{"formula": "Y2MnSi4", "sg": "Amm2", "xc": "r²SCAN", "total magnetic moment per atom [μB/atom]": 0.0}
{"formula": "Li6Nb2O7", "sg": "P-1", "xc": "r²SCAN", "calculated Eg [eV]": 0.4}
{"formula": "SrLaAlGeO6", "sg": "P4/nmm", "xc": "r²SCAN", "density [g/cm^3]": 6.38, "cohesive energy [eV per atom]": 6.08}
{"formula": "Sc2TeSe2", "sg": "Immm", "case": "point defect Br_Se", "xc": "a hydrogen-like model (on r2SCAN+rVV10's band mass)", "remark": "a hydrogen-like estimate", "deepest defect transition level measured from the nearer of the VBM and CBM (HSE06) [eV]": 0.02, "HSE06 bromine donor ionization energy [eV]": 0.02}
{"formula": "(011)-oriented Nb6O surface", "sg": "Fddd", "xc": "PBEsol", "E_vac − EF [eV]": 3.7}
{"formula": "Sr3(BO3)2", "sg": "R-3c", "xc": "r²SCAN", "density [g/cm^3]": 4.26, "energy above the convex hull of competing phases [meV atom⁻¹]": -80, "cohesive energy [eV per atom]": 6.26}
{"formula": "PbHfO3", "sg": "R3c", "case": "point defect Va_O⁰", "xc": "r2SCAN with the RPA's correction", "O vacancy formation energy with RPA correction [eV]": 5.93}
{"formula": "BaMgF4", "sg": "Cmc21", "xc": "r2SCAN+rVV10", "incompressibility [GPa]": 61, "expt.": "bulk modulus = 60.65 GPa (orthorhombic, 293 K, adiabatic, Hill average of measured single-crystal constants, ultrasonic pulse)"}
{"formula": "(001)-oriented PdCu6Au5 surface", "sg": "P4/mmm", "case": "slab: large", "xc": "RPBE", "remark": "relaxed again to a c axis 7% longer than its try's", "RPBE-calculated oxygen adsorption energy ΔE_O* [eV]": 2.77, "OOH adsorption energy (RPBE) [eV]": 4.48, "energy of adsorption of O minus that of OOH using the Hammer–Hansen–Nørskov revised PBE (RPBE) functional [eV]": -1.71}
{"formula": "Sr2Zn3O5", "sg": "Immm", "xc": "HSE06", "calculated smallest direct band-gap energy Eg,dir [eV]": 2.63, "calculated band gap with SOC [eV]": 2.00, "density [g/cm^3]": 5.78, "energy above the convex hull of competing phases [meV atom⁻¹]": 95}
{"formula": "Nb2NiSeS4", "sg": "Cmcm", "xc": "r2SCAN+rVV10", "enthalpy of formation [eV per atom]": -1.0}
{"formula": "Sm2ScAu3Sb4", "sg": "I-42d", "xc": "r²SCAN", "remark": "4f moments left out", "total magnetic moment per atom [μB/atom]": 0.0}
{"formula": "Ba2GaTaO6", "sg": "Fm-3m", "xc": "HSE06", "calculated Eg [eV]": 5.5}
{"formula": "Rb2Cr2O7", "sg": "C2/c", "xc": "r²SCAN", "incompressibility [GPa]": 20}
{"formula": "M-type HoTaO4", "xc": "HSE06", "density [g/cm^3]": 9.39, "energy above the convex hull of competing phases [meV atom⁻¹]": 6}
{"formula": "ZrTa3N6", "sg": "P21/m", "xc": "r²SCAN", "incompressibility [GPa]": 295}
{"formula": "(10-1)-oriented Ba2PdGa surface", "sg": "P21/m", "xc": "r²SCAN", "E_vac − EF [eV]": 2.4}
{"formula": "FeCu", "sg": "Cmme", "xc": "r²SCAN", "shear modulus [GPa]": 41, "Young's modulus E [GPa]": 113}
{"formula": "KBa2NbO4(O2)", "sg": "C2/c", "xc": "r²SCAN", "total magnetic moment per atom [μB/atom]": 0.0}
{"formula": "Fe9Ni2Ga", "sg": "P-3m1", "xc": "r²SCAN", "total magnetic moment per atom [μB/atom]": 2.2}
{"formula": "Pt2Hf5N4", "sg": "R-3m", "xc": "r²SCAN", "density [g/cm^3]": 15.03, "energy above the convex hull of competing phases [meV atom⁻¹]": 156, "cohesive energy [eV per atom]": 7.23, "total density of states (TDOS) at EF [per eV per atom]": 0.26}
{"formula": "HgAsP", "sg": "R3m", "xc": "HSE06", "calculated smallest direct band-gap energy Eg,dir [eV]": 1.57, "calculated band gap with SOC [eV]": 0.79}
{"formula": "ErAuO2", "sg": "R-3m", "xc": "r²SCAN", "incompressibility [GPa]": 134}
{"formula": "YbIrIn", "sg": "Pnma", "xc": "r²SCAN", "shear modulus [GPa]": 34, "Young's modulus E [GPa]": 92}
{"formula": "Rb3B4C32", "sg": "P2/m", "xc": "r²SCAN", "enthalpy of formation [eV per atom]": -0.1}
{"formula": "La3GeTe2", "sg": "Immm", "xc": "r2SCAN+D4", "density [g/cm^3]": 6.24, "energy above the convex hull of competing phases [meV atom⁻¹]": 14, "total density of states (TDOS) at EF [per eV per atom]": 0.37}
{"formula": "ZnScAlO4", "sg": "P2/m", "xc": "r²SCAN", "enthalpy of formation [eV per atom]": -3.0}
{"formula": "TiO2", "sg": "C2/m", "xc": "r²SCAN", "enthalpy of formation [eV per atom]": -3.3, "expt.": "TiO2 (rutile, P42/mnm): formation enthalpy = -944 kJ/mol (298 K)"}
{"formula": "SrCa2O3", "sg": "P-3m1", "xc": "r²SCAN", "enthalpy of formation [eV per atom]": -3.1}
{"formula": "La4GaTe3", "sg": "P2/c", "xc": "r2SCAN+rVV10", "volume [Å^3/atom]": 34}
{"formula": "HfTaSi", "sg": "P-62m", "xc": "r²SCAN", "enthalpy of formation [eV per atom]": -0.6}
{"formula": "Cs2NaLuH6", "sg": "Fm-3m", "xc": "an estimate of Ce³⁺'s light (PBEsol ΔSCF and a learned potential's force constants, scaled to measurement)", "estimated Eem (Ce³⁺, 5d→4f) [eV]": 2.18}